BiOCl (Pnma) | HSE06@PBE | computed smallest direct gap 4.383 eV [experiment: BiOCl (P4/nmm): smallest direct gap 3.5 eV (298 K, optical absorption)]
TaNbMo2Se8, sheet, +1.5% uniaxial strain in its plane, at right angles to a shortest lattice vector | GGA-PBE | transverse strain in the plane -0.318 %
GeO2 (C2221), biaxially strained by -1% in the (001) plane | HSE06@PBE | computed smallest direct gap 5.415 eV [experiment: unstrained GeO2 (rutile, P42/mnm): band gap 4.68 eV]
SiGe (Pmm2), +2.4% biaxial (001) strain at constant perpendicular cell length | GGA-PBE | lowest optical phonon at the zone centre (negative if imaginary) 94.02 cm⁻¹
InGa3Al2Sb6 (Cm), -2.4% axial strain in the [010] direction | GGA-PBEsol | volume 29.4 Å³ per atom
Ag3As (P63/mmc) | AM05 | density of states within about 0.2 eV of the Fermi level 0.228 states/eV per atom
NbCoSn (F-43m), +1.5% biaxial strain in the (001) plane | GGA-PBE | volume 18.1 Å³ per atom [experiment: unstrained NbCoSn (F-43m): volume 17.53 Å³/atom (diffraction)]
VOBr, atomically thin sheet | revPBE | net magnetic moment 0.67 μB per atom